DFT results

At the r2SCAN+D3(BJ) level, Ti2I5Br (Amm2) (+1% biaxial strain in the (001) plane) shows a volume per atom of 35.2 Å3/atom.

At the r2SCAN+D3(BJ) level, tetragonal CHN (I4mm) (at 4 GPa) shows a volume per atom of 9.8 Å3/atom.

At the PBEsol level, IrNi6Ag (P4/mmm) shows a volume per atom of 11.6 Å3/atom.

According to PET-OMat-S (machine-learned potential), FePd4Ni4 (I4/mmm) (+1.5% biaxial strain in the (110) plane) has a volume per atom of 13.2 Å3/atom.

According to HSE06, Ag2Cu3 (R-3m) has a volume per atom of 14.5 Å3/atom.

According to rev-vdW-DF2, Mo3VSe8 (P-6m2) has a volume per atom of 20.4 Å3/atom.

According to GFN1-xTB (tight binding), InN (P42/mnm) has a volume per atom of 18.4 Å3/atom. Experiment gives InN (P63mc) a volume of 15.39 Å³/atom (diffraction).

According to SevenNet-l3i5 (machine-learned potential), LaZrAgN (Cmcm) has a volume per atom of 20.0 Å3/atom.

According to PET-OMat-S (machine-learned potential), YSc2AlN4 (Pmmm) has a volume per atom of 11.7 Å3/atom.

According to vdW-DF, ZnY2SiN4 (I-42m) has a volume per atom of 14.9 Å3/atom.

According to r²SCAN, D022 ZrAl3 (I4/mmm) has a volume per atom of 17.4 Å3/atom.

At the PBEsol+D3(BJ) level, Sn4C2TeSe (P-6m2) (at 3 GPa) shows a volume per atom of 18.6 Å3/atom.

According to EAM (force field), TiCo3Ni5 (Imm2) has a volume per atom of 11.6 Å3/atom.

According to PBEsol, CuNiO2 (Pmmm) (+0.5% uniaxial strain along [010]) has a volume per atom of 10.1 Å3/atom.

According to EAM (force field), ZrPd8 (I4/mmm) (at 8 GPa) has a volume per atom of 15.0 Å3/atom.

At the PBEsol level, Hf3Zr3Ru4Ir2 (P4/mmm) shows a volume per atom of 16.9 Å3/atom.

At the PBEsol level, MnRh2WO8 (Cmmm) (-2.4% biaxial strain in the (100) plane) shows a volume per atom of 10.0 Å3/atom.

At the PET-MAD-S 1.6 (machine-learned potential) level, Si5GeC4 (Imm2) shows a volume per atom of 11.9 Å3/atom.

At the r2SCAN+rVV10 level, MnTe2 (Cmce) (+1.6% biaxial strain in the (001) plane) shows a volume per atom of 27.4 Å3/atom. Experiment gives unstrained MnTe2 (Pa-3) a volume of 27.89 Å³/atom (diffraction).

At the PBEsol level, Al7P2As3N2 (R3m) shows a volume per atom of 18.4 Å3/atom.

According to PET-OMat-S (machine-learned potential), TiV3Co4Si4 (Pm) has a volume per atom of 12.3 Å3/atom.

At the LAK level, WIr3 (Pm-3m) shows a volume per atom of 14.8 Å3/atom. In experiments on WIr3 (P63/mmc), the volume is 14.35 Å³/atom (diffraction).

At the PET-OMat-S (machine-learned potential) level, Ta3Pt5 (Cmmm) shows a volume per atom of 16.2 Å3/atom.

According to r²SCAN, Pb3Si3N8 (P-6) (-1.6% biaxial strain in the (0001) plane) has a volume per atom of 13.4 Å3/atom.